Computed values

Within DFT-LDA, Zr₂Nb₃C₂N₃ [I4mm, tetragonal] is found to have a density of states N(E) averaged over approximately E_F ± 0.2 eV of 0.375 states/eV per atom.

Fe3Ni3C2 [C2] was studied in PET-OMat-S (machine-learned potential), where its ΔH_f equals 0.1 eV/atom.

SnSi₃CGe₃ [Cm, monoclinic] (+1.5% biaxial strain in the (100) plane, other dimensions held) was studied in DFT (PBEsol), where its ⟨d_NN⟩ equals 2.204 Å, its shortest Sn–X distance (X in the first shell) equals 2.323 Å and its longest Sn–X distance (X = first-shell neighbor) equals 2.323 Å.

Sn₃Ge₃As₈ [R3̄m, rhombohedral] (at 1 GPa) was studied in DFT (PBE), where its density of states N(E) averaged over approximately E_F ± 0.4 eV equals 0.574 states/eV per atom.

Cs₂Au₂Br₅Cl [Fmm2, orthorhombic] (+3% biaxial strain in the (001) plane) was studied in DFT (PBE), where its volume per atom equals 38 Å³/atom.

Within WC, CsCl-type thallium monoiodide [Pm3̄m, cubic] is found to have a volume per atom of 35 Å³/atom. Experimentally, TlI (Pm-3m) has a volume of 36.99 Å³/atom (diffraction).

HfV₃Si₄ (hafnium vanadium silicide) [Pm, monoclinic] was studied in DFT (PBE), where its mass density equals 6.407 g/cm³, its ⟨d_NN⟩ equals 2.471 Å, its a equals 4.933 Å, its b lattice parameter equals 3.698 Å, its length of lattice vector c equals 6.306 Å and its interaxial angle β in the conventional cell equals 91.44 °.

Pb3Nb2O8 [C2] was studied in HSE06 hybrid DFT, where its calculated E_g equals 4.2 eV. Measurements on Pb3Nb2O8 (phase not stated) find a band gap of 2.72 eV.

Within DFT (PBEsol), Sc₂InGaO₆ (scandium indium gallium oxide) [P3̄m1, trigonal] is found to have a harmonic mean of the directional hole effective masses of 0.679 m_0.

cubic Cs₂NaSbCl₆ was studied in DFT (PBEsol), where its mass density equals 3.367 g/cm³, its ⟨d_NN⟩ equals 2.873 Å, its a equals 10.71 Å and its mean Sb-site bond distance (CN = 6) equals 2.633 Å. Experimentally, it has a = 10.77 Å (cubic, powder X-ray diffraction).

Within r2SCAN meta-GGA, W2MoCrN4 [P-3m1] (-1% uniaxial strain along [0001]) (remark: doubtful) is found to have a volume per atom of 10 Å³/atom.

intermetallic PtCu₃ [P4/mmm, tetragonal] was studied in DFT (PBE), where its density of states N(E) averaged over approximately E_F ± 0.2 eV equals 0.339 states/eV per atom and its average Fermi velocity equals 8.041 10⁵ m/s.

PbSc₂B₂Se₇ [R32, rhombohedral] was studied in MACE-MPA-0 (machine-learned potential), where its ΔH_f equals -0.6 eV/atom.

Within LAK, an ultrathin sheet of BiSb₃Se₆ is found to have an E_vac − E_CBM of 4.7 eV.

Within LDA+U, Cd4MnS5 [R3m] (-3% biaxial strain in the (0001) plane, other dimensions held) is found to have a magnetic moment per atom of 0.5 μB per atom.

Within MACE-MPA-0 (machine-learned potential), Ge₄SOSeTe [Pm, monoclinic] (remark: doubtful: it includes the strain energy of another functional's geometry) is found to have a ΔH_f of -0.4 eV/atom.

B1 yttrium(III) nitride (+1.6% uniaxial strain along [110]) was studied in DFT (PBE) (remark: without LO-TO splitting), where its ω_max(Γ) equals 197 cm-1.

Within HSE06 hybrid DFT, LaAlTa₂O₈ (lanthanum aluminum tantalum oxide) [C2, monoclinic] (+1% biaxial strain in the (100) plane) is found to have a calculated E_g of 5.0 eV.

Within DFT (PBEsol), TaMoN2 [P4/mmm] is found to have a ΔH_f of -0.7 eV/atom.

K₂CoP₂O₇ [P4̄2₁m, tetragonal] was studied in PBE+U, where its a equals 8.047 Å and its length of lattice vector c equals 5.711 Å.

Within SevenNet-0 (machine-learned potential), a sheet of MoSSe (-1% biaxial strain in its plane) is found to have a strain energy E_s of 2.851 meV per atom and an avg. in-plane σ_2D (tension > 0) of -1.534 N/m.

SnSiO₄ [Pc, monoclinic] (-2% biaxial strain in the (001) plane) was studied in DFT-LDA, where its calculated E_g (direct) equals 2.772 eV.

barium iron tantalate [P4/mmm, tetragonal] (at 6 GPa) was studied in DFT (PBEsol), where its a equals 3.947 Å, its length of lattice vector c equals 8.078 Å, its mass density equals 8.014 g/cm³, its ⟨d_NN⟩ equals 2.113 Å, its shortest Ta–X distance (X in the first shell) equals 1.957 Å and its longest Ta–X distance (X = first-shell neighbor) equals 1.974 Å.

Hf₂ZrTiO₈ (hafnium zirconium titanium oxide) [P4̄2m, tetragonal] (+0.75% biaxial strain in the (001) plane) was studied in PET-OMat-S (machine-learned potential), where its strain energy E_s equals 1.604 meV per atom and its average in-plane stress (tensile positive) equals 3.050 GPa.

Within SevenNet-0 (machine-learned potential), scheelite-type cerium(IV) germanate is found to have an incompressibility of 144 GPa.

Within HSE06@PBE, W2MoO9 [Cmmm] is found to have a calculated E_g of 1.9 eV.

Within GFN1-xTB (tight binding), an ultrathin sheet of molybdenum(IV) selenide (+0.5% biaxial strain in its plane) (remark: without LO-TO splitting) is found to have an ω_max(Γ) of 300 cm-1.

Within PBE+D3(BJ), MgSnO2 [P4mm] (remark: doubtful) is found to have a volume per atom of 17 Å³/atom.

Within MACE-MPA-0 (machine-learned potential), B27 titanium monosilicide (+3% biaxial strain in the (010) plane) is found to have a volume per atom of 15 Å³/atom.

dilithium carbonate [C2/m, monoclinic] was studied in PBE+D3, where its calculated E_g equals 4.4 eV. In experiments on Li2CO3 (C2/c), the optical gap is 7.5 eV (roughly, between 7.1 and 7.6 eV by the onset's assumed shape, at 295 K, by reflection electron energy loss spectroscopy).

K2ZrMoO6 [P4/mmm] was studied in SCAN (remark: doubtful: it includes the strain energy of another functional's geometry), where its ΔH_f equals -2.6 eV/atom.

Within HSE06 hybrid DFT, Cs₂LiSbI₆ [Fm3̄m, cubic] is found to have a calculated E_g (direct) of 2.737 eV.